Simulation summary

When Al$_{3}$AsSb$_{2}$ [Imm2, orthorhombic] is calculated with PET-OMat-S (machine-learned potential), the volume per atom is 28 Å3/atom.
We ran rev-vdW-DF2 on Fe$_{2}$PCl [P4mm, tetragonal] and found that its volume per atom is 17 Å3/atom.
When Ta2NbN3 [P-62m] is calculated with DFT-PBEsol, the volume per atom is 11 Å3/atom.
When NbV5Ga2 [P-4m2] is calculated with DFT-PBE, the volume per atom is 14 Å3/atom.
When Fe3Co2Ni7 [P2/m] is calculated with MEAM (force field), the volume per atom is 11 Å3/atom.
When SnGe$_{2}$STe$_{2}$ [P3m1, trigonal] is calculated with PET-MAD-S 1.6 (machine-learned potential), the volume per atom is 27 Å3/atom.
When CoPd [P-6m2, hexagonal] is calculated with MACE-MPA-0 (machine-learned potential), the volume per atom is 13 Å3/atom.
When Zr$_{4}$CN$_{3}$ [Cmmm, orthorhombic] is calculated with DFT-r2SCAN, the volume per atom is 12 Å3/atom.
We ran DFT-r2SCAN on HfTiTa2Si8 [Cm] and found that its volume per atom is 15 Å3/atom.
We ran DFT-PBE on MgNi2Sn [Fm-3m] and found that its volume per atom is 15 Å3/atom. Measurements on it find a volume of 14.17 Å³/atom (diffraction).
We ran r2SCAN+rVV10 on Be$_{3}$ZnSTe$_{3}$ [R3m, rhombohedral] and found that its volume per atom is 22 Å3/atom.
We ran MACE-MPA-0 (machine-learned potential) on α-LiGaO2 [R-3m] and found that its volume per atom is 9 Å3/atom. Experiment gives LiGaO2 (Pna21) a volume of 10.75 Å³/atom (diffraction).
We ran DFT-PBEsol on PtNi$_{2}$Si$_{3}$ [P-4m2, tetragonal] and found that its volume per atom is 14 Å3/atom.
When Sn$_{2}$PbO$_{4}$ [P4$_{2}$/mbc, tetragonal] is calculated with DFT-r2SCAN, the volume per atom is 18 Å3/atom.
When SrCdSnH$_{2}$ [P3m1, trigonal] is calculated with PET-OMat-S (machine-learned potential), the volume per atom is 20 Å3/atom.
When BaCdAsF [P4/nmm, tetragonal] is calculated with PET-MAD-S 1.6 (machine-learned potential), the volume per atom is 23 Å3/atom.
When C$_{3}$Si$_{3}$N$_{8}$ [Pm, monoclinic] is calculated with DFT-r2SCAN, the volume per atom is 8 Å3/atom.
When MgTaN2 [P4/mmm] is calculated with DFT-r2SCAN, the volume per atom is 10 Å3/atom.
When ZrRuNiSi$_{2}$ [I-4m2, tetragonal] is calculated with DFT-PBE, the volume per atom is 15 Å3/atom.
When Zr$_{5}$AlSn$_{3}$ [P6$_{3}$/mcm, hexagonal] is calculated with DFT (LDA), the volume per atom is 20 Å3/atom. Experimentally, Zr5AlSn3 (P63/mcm) has a volume of 21.16 Å³/atom (diffraction).
When Si$_{2}$GeO$_{6}$ [C2, monoclinic] is calculated with MACE-MPA-0+D3(BJ) (machine-learned potential), the volume per atom is 13 Å3/atom.
We ran non-SCC DFTB (tight binding) on Si$_{5}$C$_{3}$ [Cm, monoclinic] and found that its volume per atom is 15 Å3/atom.
When BaSrAu$_{10}$ [P6/mmm, hexagonal] is calculated with PET-OMat-S (machine-learned potential), the volume per atom is 22 Å3/atom.
We ran PET-OMat-S (machine-learned potential) on TiGeO4 [Cmmm] and found that its volume per atom is 10 Å3/atom.